Compound	Symmetry	System	Method	Remark	Result	observed
O3-NaScO$_2$	-	-	r²SCAN	-	K$_0$ 115 GPa	-
(1 0 2) KCOF$_3$ surface	P2$_1$/c	-	r2SCAN+rVV10	-	surface energy γ 0.24 J/m2	-
Al4SiC4	Pnma	(011) surface	r²SCAN	-	ionisation energy 4.26 eV	-
Hg$_3$Pb$_4$	I4/mmm	-	Meep, on r2SCAN	-	extinction ratio of the wire-grid polariser at a wavelength of 365 nm 24.3 dB; transmission of the wire grid at 365 nm 75 %	-
half-Heusler NbRuSb	F$\bar{4}$3m	-	r2SCAN+rVV10	-	volumetric mass density 9.04 g cm⁻³; energy relative to competing phases -201 meV per atom; energy of cohesion 5.94 eV/atom	-
Sc$_2$RuZn$_3$	P6$_3$/mmc	-	r²SCAN	-	shear modulus of elasticity 41 GPa; modulus of elasticity 111 GPa	-
K$_2$ZnTe$_2$	Ibam	-	HSE06	-	volume per atom 36.2 Å³/atom	-
orthorhombic Sm(CO$_3$)(OH)	P2$_1$2$_1$2$_1$	-	r2SCAN+rVV10	4f levels left out	calculated E$_g$ 6.11 eV	-
Al$_2$GeSe	I$\bar{4}$2d	-	a model fitted to full electron-phonon transport (PBEsol, on bands fitted to HSE06's)	-	optimal orientation-averaged n-type S²σ from a model fitted to full e-ph matrix elements 15 μW/(cm K²)	-
ZrCoSi	Pnma	-	r2SCAN+DMFT at 600 K with a fixed double counting	-	T$_{vis}$ of a 10 nm metal film from DMFT 25 %; paramagnetic gap from the DMFT optics calculation 0.0 eV; ratio of DMFT to DFT optical spectral weight up to 0.5 eV 96 %; DMFT absorption coefficient at 5000 nm 19.6 per μm; DMFT reflectance at 5000 nm 79 %; α$_{sol}$ (flat surface, DMFT) 46.8 %	-
(1 1 8) TiNb$_4$Mo$_3$ surface	P4/mmm	-	r²SCAN	-	work function φ 3.74 eV	-
LaY3Sc4O12	Pm	(12-1) surface	r²SCAN	-	surface energy γ 1.32 J/m2	-
Th$_4$Ge$_3$S	I4/mmm	-	r²SCAN	-	width of the photon-energy interval showing hyperbolic behaviour 0.00 eV; chroma √(a*² + b*²) 3; lightness L* 70; a* value 3; colour coordinate b* -1; smallest principal plasma frequency ħω_p 3.12 eV	-
BiCuW$_2$O$_8$	P$\bar{1}$	-	r2SCAN+rVV10	-	volume per atom 13.1 Å³/atom	BiCuW2O8 (P1): volume 13.12 Å³/atom (diffraction)
SrSiTeO$_6$	P312	-	an optimally tuned hybrid with spin-orbit coupling	-	calculated E$_g$ 6.73 eV	-
MgZn$_3$Te$_4$	I$\bar{4}$2m	-	r²SCAN	-	volume per atom 29.8 Å³/atom	-
(0 0 1) alpha-TiAu surface	-	-	r²SCAN	-	work function φ 4.80 eV	-
Y3Bi2Te	Immm	-	r²SCAN	-	K$_0$ 61 GPa	-
LuScO$_2$	R$\bar{3}$m	-	r²SCAN	-	light transmittance τ$_v$ of a layer of thickness 10 nm under daylight illumination 64 %; −ε′/ε″ (633 nm) 0.35; R(633 nm) 46 %; 633 nm reflectivity contrast between light polarizations 43 points; ⟨ε$_2$^inter⟩ (λ = 800–2500 nm) 12.6; mean absorption cross section per unit volume of a small sphere in water at wavelengths from 700 to 1350 nm 6.5 μm² per μm³	-
Zr$_4$BN$_2$	Cmcm	-	r²SCAN	-	ξ$_{clean}$ (r²SCAN) 2359 nm; London magnetic penetration depth of the defect-free crystal 80 nm; r2SCAN-calculated λ × mean-squared phonon energy 482 meV²; ω$_{log}$ (r2SCAN) 27.7 meV	-
Hf$_3$Zr$_2$N$_4$	C2/m	-	r²SCAN	-	enthalpy of formation -1.73 eV/atom	-
PbPo	Fm$\bar{3}$m	-	HSE06	without spin-orbit coupling	calculated E$_g$ 0.70 eV	-
orthorhombic ZnSiN2	Pna21	-	an optimally tuned hybrid (PBE-based, with a spin-orbit correction)	-	calculated E$_g$^dir − E$_g$ (optimally tuned hybrid) 0.31 eV	-
(1 0 0) Rb$_5$CuO$_2$S surface	P4/mmm	-	r2SCAN+rVV10	-	surface energy γ 0.31 J/m2	-
Nb$_3$Se$_2$	I4/mmm	-	rev-vdW-DF2	-	volumetric mass density 7.45 g cm⁻³; energy relative to competing phases 23 meV per atom; DOS at E$_F$ 0.40 per eV per atom	-
rhombohedral PbNd3O6	R-3, no. 148	-	HSE06	4f moments left out	magnetic moment per atom 0.00 μ_B/atom	-
HfTiN2	P4/mmm	-	Ziman's formula (on r2SCAN's electron-phonon coupling, with PBEsol's spin-orbit correction)	-	r2SCAN phonon-limited temperature coefficient of resistivity α at 300 K with any correction for spin-orbit coupling 0.392 % per K	-
Ir$_3$Si$_5$	P2$_1$/c	-	Boltzmann equation in r2SCAN	-	fractional contribution of intermode tunnelling to κ$_{ph}$ at T = 300 K from the phonon Boltzmann equation in r2SCAN 4.31 %; average frequency-normalised phonon linewidth at 300 K (Boltzmann transport, r2SCAN) 0.80 %	-
LiMgAg3	P21/m	(112) surface	r²SCAN	-	surface energy γ 0.89 J/m2	-
BaPtAuSn2	P4/nmm	-	r²SCAN	-	enthalpy of formation -0.78 eV/atom	-
SmAsTe	Pnma	-	r²SCAN	-	r2SCAN λ$_{ep}$ at a hole doping of 0.05 h⁺/atom 0.128; logarithmic average phonon frequency ω$_{log}$ at 0.05 holes per atom in r2SCAN 13.1 meV; superconducting critical temperature T$_c$ at a hole doping of 0.05 per atom (anisotropic theory, r2SCAN) 0.0 K; r2SCAN superconducting transition temperature at a doping of 0.05 holes per atom 0.0 K	-
wolframite InTaO$_4$	-	gap: HSE06, wavelength: 589, thickness: 500	an independent-particle absorption spectrum (r2SCAN, shifted to HSE06's gap)	-	calculated absorption onset relative to the band gap 0.21 eV; index of refraction at 589 nm 2.10; birefringence Δn at 589 nm 0.067	-